Calculated properties

HSEsol gives NaMgLa2 in Pmm2 a DOS near EF (about ±0.2 eV) of 0.713 states/eV per atom and an average band velocity magnitude at EF of 4.600 10⁵ m/s.
In experiments on Cs2ZrF6 (P-3m1), the volume is 19.81 Å³/atom (diffraction). r2SCAN gives cesium hexafluorozirconate in P-3m1 a mean atomic volume of 19.6 Å³ per atom.
PBEsol predicts that CdMg2Zn2STe4 in Cm has a K0 of 45 GPa.
PET-OMat-S (machine-learned potential) predicts that Ta2Nb2Pt in Cm has a mean atomic volume of 17.6 Å³ per atom.